Calculated properties

| Compound | Symmetry | System | experimental value | Functional | Remark | Result |
|---|---|---|---|---|---|---|
| Mg₂SnBr₆ | - | neutral Sn-on-Mg antisite (SnMg) in a sheet, 27-atom cell, from the pure elements | - | PET-OMat-S (machine-learned potential) | - | defect formation enthalpy ΔH_f 2.2 eV |
| InAl₂As₂Sb | No. 8 | - | - | PBEsol | - | volumetric mass density 4.610 g/cm^3; average nearest-neighbour interatomic distance 2.525 Å; mean interatomic distance between indium and its 4 nearest neighbouring atoms 2.704 Å |
| HfSeTe | - | neutral Se monovacancy (VSe) in a sheet, 36-atom cell, from the pure elements | - | PBEsol | - | defect formation enthalpy ΔH_f 3.4 eV |
| MnFe₂Co(1 1 0) surface | No. 99 | 7.9 Å film | - | MEAM (force field) | - | surface energy 2.0 J/m² |
| In₆As₃Sb₂P | No. 157 | - | - | PBEsol | doubtful | Debye characteristic temperature from elastic data 213.1 K |
| HfZrO₄(0 1 0) surface | No. 59 | 3.6 Å film | - | HSE06@PBE | - | computed E_gap 5.5 eV |
| Ta₂O₅(0 1 0) surface | No. 59 | 6.6 Å film | - | PBE | - | surface energy 0.6 J/m² |
| ZnO | - | (110) film, about 10 Å thick, with Cd for the outermost Zn | - | PBE | - | valence band maximum below the vacuum level 5.3 eV |
| A15 Ta(0 0 1) surface | - | 3.3 Å film | Ta (Im-3m): work function = 4.15 eV (single crystal, (001) face) | PBE+rVV10L | - | electron work function 4.4 eV |
| ZrTaS₄ | No. 10 | sheet, 2 layers | - | PBE+D3(BJ) | - | cleavage energy E_cl 0.5 J/m² |
| Ru3Ni | P-6m2 | neutral Ru-on-Ni antisite, under +1% of biaxial strain in the (0001) plane, 36-atom cell, Ru-rich | - | PET-OMat-S (machine-learned potential) | - | defect formation enthalpy ΔH_f 0.2 eV |
| InGaAl₂N₄(0 1 0) surface | No. 8 | 8.1 Å film | - | PBE | doubtful: it includes the strain energy of another functional's geometry | surface energy 1.6 J/m² |
| zinc-blende GaP(1 1 0) surface | No. 216 | 15.4 Å film | ionisation energy = 5.98 eV (single crystal, (110) face, 1x1 surface) | PBEsol | - | valence band maximum below the vacuum level 5.3 eV |
| β-NiS(112̄0) surface | - | 4.7 Å film | - | PBEsol | - | average nearest-neighbour interatomic distance 2.187 Å; vertical distance between the film's topmost and bottommost nuclei 3.316 Å; smallest interatomic separation 2.184 Å |
| filled skutterudite LaFe₄P₁₂ | - | - | - | PBE | doubtful | density of states N(E) averaged over approximately E_F ± 0.4 eV 0.307 states/eV per atom |
| Pb2SSe | P2/m | (110) surface, 11.0 Å film | bulk PbS0.5Se0.5 (alloy, Fm-3m): band gap = 0.33 eV (300 K) | PBEsol | - | computed smallest direct gap 0.650 eV |
| In4PAs3 | R3m | neutral P vacancy, 32-atom cell | - | PBEsol | - | mean outward relaxation of the nearest neighbours around the defect -0.147 Å; largest displacement magnitude among host-lattice atoms 0.600 Å |
| YSc2In2N5 | C2/m | (100) surface, 14.0 Å film | - | PBE | - | electron work function 4.7 eV |
| RbTlO | No. 129 | - | - | PBE0@PBE | - | computed largest spacing between adjacent energy levels near the Fermi level 1.791 eV; computed ε(lowest unoccupied) − ε(highest occupied) 1.791 eV |
| vacancy-ordered double perovskite Cs₂TeCl₆ | - | In substitutional on Te (InTe), 1 in 4 | - | r²SCAN | - | length of lattice vector a 10.53 Å; average distance from the impurity site to the 6 nearest atoms 2.538 Å; per-atom volume change ΔV/V_0 -1.374 % |
| Li₃Mg₅ | No. 229 | - | - | r2SCAN+D3(BJ) | - | mean atomic volume 20 Å3/atom |
| Ni8SnGeSi6 | Amm2 | - | - | WC | - | mean atomic volume 12 Å3/atom |
| Ge₂Sb₂Te₅(0 1 0) surface | No. 8 | 9.0 Å film | - | LAK | doubtful: it includes the strain energy of another functional's geometry | surface energy 0.2 J/m² |
| tetragonal GeS₂(1 1 0) surface | No. 122 | 9.8 Å film | - | rSCAN | doubtful: it includes the strain energy of another functional's geometry | surface energy 0.6 J/m² |